We ran r2SCAN+rVV10 on Ba2NiPd in R3m and found that its mean imaginary dielectric constant ε₂ due to interband transitions at wavelengths of 800 to 2500 nm is 19. We ran r2SCAN + SOC on Ba1 F8 In2 Ti1 in P2/m and found that its energy separation of the spin-split valence bands is 0.00 meV, its valence-band linear Rashba/Dresselhaus spin-splitting coefficient is 0.00 eV Å, its conduction-band spin splitting is 0.00 meV and its linear spin-splitting coefficient of the conduction band is 0.00 eV Å. When Bi1 Zn12 in I4/mmm is calculated with r²SCAN, the Zn 3d electron count per atom (filled states) is 10, the centroid of the occupied Zn 3d PDOS (E_F = 0) is -7.98 eV, the Bi 6s electron count per atom (filled states) is 2.0, the centroid of the occupied Bi 6s PDOS (E_F = 0) is -11.59 eV, the Bi 6p electron count per atom (filled states) is 3.9 and the centroid of the occupied Bi 6p PDOS (E_F = 0) is -3.89 eV. We ran r²SCAN on Li1 Nb1 O6 U1 in P21/c and found that its U 6d electron count per atom (filled states) is 1.6, its occupied U 6d band centre relative to the VBM is -3.27 eV, its U 5f electron count per atom (filled states) is 2.5, its occupied U 5f band centre relative to the VBM is -1.84 eV, its Nb 4d electron count per atom (filled states) is 2.5 and its occupied Nb 4d band centre relative to the VBM is -3.43 eV. We ran r2SCAN+rVV10 on Pd(NH3)4Cl2·4NH3 in P21/c and found that its hole effective mass at 6° from the normal to the bc plane is 47 mₑ. When NaEuP2O7 in P21/c is calculated with r²SCAN, the O 2p electron count per atom (filled states) is 5.0 and the occupied O 2p band centre relative to the VBM is -2.73 eV. When Al1 Pt1 Sr1 in Pbcm is calculated with r²SCAN, the mean atoms-in-molecules (AIM) basin volume for Sr is 20.1 Å3, the mean atoms-in-molecules (AIM) basin volume for Pt is 37.1 Å3 and the mean atoms-in-molecules (AIM) basin volume for Al is 11.5 Å3. We ran r²SCAN on Ag1 Au1 Ca1 in Imm2 and found that its ΔE_f is -0.55 eV atom⁻¹. We ran r2SCAN+rVV10 on F1 In1 N1 in C2/m (remark: elastically unstable) and found that its volumetric mass density is 3.93 g/cm^3. When La3 N5 V1 in I4/mcm is calculated with r²SCAN, the shortest V–N distance is 1.79 Å and the shortest La–N distance is 2.48 Å. We ran r²SCAN on Cr5 V6 W1 in Cmmm and found that its shortest V–Cr distance is 2.52 Å and its shortest V–W distance is 2.59 Å. When La5 O1 P4 in I4 is calculated with r2SCAN+rVV10, the elastic constant C11 is 150 GPa, the elastic constant C12 is 40.8 GPa, the elastic constant C13 is 20.2 GPa, the elastic constant C33 is 162 GPa, the elastic constant C44 is 31.5 GPa and the elastic constant C66 is 44.8 GPa. We ran r²SCAN on C1 S1 Te2 Y4 in P2/m and found that its ρλ along the worst axis is 70.1 ×10⁻¹⁶ Ω m². We ran r²SCAN on Ge1 La6 Mg23 in Fm-3m and found that its minimum Mg–Mg interatomic distance is 3.00 Å and its shortest La–Ge distance is 3.04 Å. When Cu11 Zn1 in P2/m is calculated with r²SCAN, the imaginary part of the interband dielectric function at 3 eV is 6.5 and the imaginary part of the interband dielectric function at 5 eV is 7.2. When iron germanide in Pnma is calculated with r²SCAN, the elastic constant C11 is 201 GPa, the elastic constant C12 is 118 GPa, the elastic constant C13 is 66.9 GPa, the elastic constant C22 is 169 GPa, the elastic constant C23 is 101 GPa and the elastic constant C33 is 238 GPa. We ran r²SCAN on Ba2 Ga3 In1 Mg4 in P-4m2 and found that its ΔE_f is -0.33 eV atom⁻¹. We ran r²SCAN on BaAsO2Cl in Cmcm and found that its shortest As–O distance is 1.93 Å, its shortest Ba–O distance is 2.74 Å and its shortest Ba–Cl distance is 3.10 Å. We ran r²SCAN on Y2RhPd3Ga4 in P-4m2 and found that its imaginary part of the interband dielectric function at 0.5 eV is 90, its imaginary part of the interband dielectric function at 0.75 eV is 45, its imaginary part of the interband dielectric function at 1 eV is 31, its imaginary part of the interband dielectric function at 1.25 eV is 22, its imaginary part of the interband dielectric function at 1.5 eV is 18 and its imaginary part of the interband dielectric function at 2 eV is 11. When As1 Gd2 O8 V1 in I-4m2 is calculated with r²SCAN, the mean atoms-in-molecules (AIM) basin volume for Gd is 13.9 Å3, the mean atoms-in-molecules (AIM) basin volume for V is 7.5 Å3, the mean atoms-in-molecules (AIM) basin volume for As is 7.7 Å3 and the mean atoms-in-molecules (AIM) basin volume for O is 15.1 Å3. We ran r2SCAN+rVV10 on Cs2MgSe2 in Ibam and found that its E(VB) − E(VB−1) is 0.22 eV. When Au1 Cu1 Pd1 in Cmcm is calculated with r²SCAN, the reflectivity (450 nm) is 57 %, the reflectivity (550 nm) is 59 %, the reflectivity (633 nm) is 62 % and the reflectivity (650 nm) is 62 %. We ran r²SCAN on Ag3 La4 Zn1 in Pmm2 and found that its elastic constant C44 is 13.9 GPa, its elastic constant C55 is 1.7 GPa and its elastic constant C66 is 23.4 GPa. We ran r²SCAN on Rb2PrPuO6 in Fm-3m and found that its ΔE_f is -2.65 eV atom⁻¹. In experiments on TlF3 (Pnma), the volume is 12.40 Å³/atom (diffraction). When thallium(III) fluoride in Im-3 is calculated with r²SCAN, the volume is 17.5 Å³ per atom. We ran r²SCAN on Pd3 Sc2 Sn2 in R3m and found that its compression modulus is 117 GPa. When Au6 Cu2 Ge1 in C2/m is calculated with r²SCAN, the ratio of absorption cross-section to particle volume for a small sphere suspended in water at wavelengths of 400 to 700 nm is 20 μm²/μm³ and the ratio of absorption cross-section to particle volume for a small sphere suspended in water at wavelengths of 700 to 1350 nm is 3.3 μm²/μm³. We ran r²SCAN on La1 Pd2 Sn2 in I4/mmm and found that its plasma frequency is 5.09 eV, its root-mean-square Fermi velocity is 6.62 ×10⁵ m/s, its λ × ρ_0 is 13.6 ×10⁻¹⁶ Ω m², its minimum plasma energy ħω_p is 4.66 eV, its maximum plasma frequency is 5.85 eV and its ρλ product along the best axis is 10.5 ×10⁻¹⁶ Ω m². When C32H26CoF6N2O6 in P-1 is calculated with r2SCAN+rVV10, the separation of the two highest valence bands in the VBM spin channel is 0.26 eV and the separation of the valence-band edges of the two spin channels is 0.36 eV. We ran r²SCAN on B2 Fe1 W1 in Amm2 and found that its volume scaling exponent of the magnetic moment is 2.24 and its bulk modulus B is 278 GPa. When Li3 Mn1 O6 Ru1 in C2 is calculated with r2SCAN + SOC, the MCA constant is 1.73 MJ/m³ and the E_MAE is 0.56 meV per magnetic atom. When La1 Ni2 Pt1 in R-3m is calculated with r²SCAN, the volume is 16.6 Å³ per atom.